antifluorite sodium sulfide (space group Fm-3m, No. 225) / DFT (PBE) / lattice constant a: 6.567 Å; vs experiment: a = 6.539 Å (antifluorite)
Mn2Mo3O8 (space group P63mc) / r²SCAN+D3 (remark: D3 may have made this false) / energy of formation: -2.13 eV/atom
CsTbCdSe3 (space group Cmcm) / LAK / energy of formation: -1.57 eV/atom
CdCl2-type nickel iodide / r²SCANh / calculated least direct gap: 2.38 eV; vs experiment: NiI2 (P-3m1): band gap 1.65 eV (film, 1 layer, 5 K, scanning tunnelling spectroscopy)